{"compound": "Sn₂Si₃C₄Ge", "space_group": "R3m, No. 160", "method": "rev-vdW-DF2", "volume per atom [Å3/atom]": 14.7}
{"compound": "SrVAs₂", "space_group": "I4/mmm, No. 139", "method": "DFT (PBEsol)", "volume per atom [Å3/atom]": 20.9}
{"compound": "Sc2Ge2Te5", "space_group": "P-3m1", "system": "-3% biaxial strain in the (0001) plane", "method": "r²SCAN+rVV10", "volume per atom [Å3/atom]": 27.4}
{"compound": "LiMgPdSn", "space_group": "F4̄3m, No. 216", "measured": "volume 16.54 Å³/atom (diffraction)", "method": "vdW-DF-cx", "volume per atom [Å3/atom]": 17.1}
{"compound": "Ti2YScO6", "space_group": "P3m1", "method": "DFT (PBE)", "volume per atom [Å3/atom]": 11.4}
{"compound": "MoReS₄", "space_group": "P6̄m2, No. 187", "method": "PBE+D3(BJ)", "volume per atom [Å3/atom]": 17.0}
{"compound": "Cu2ZnSnS4", "space_group": "I-4", "measured": "volume 20.02 Å³/atom (293 K, diffraction)", "method": "PET-MAD-S 1.6 (machine-learned potential)", "volume per atom [Å3/atom]": 19.9}
{"compound": "cubic zirconium(III) nitride", "measured": "volume 11.99 Å³/atom (diffraction)", "method": "DFT (PBEsol)", "volume per atom [Å3/atom]": 11.8}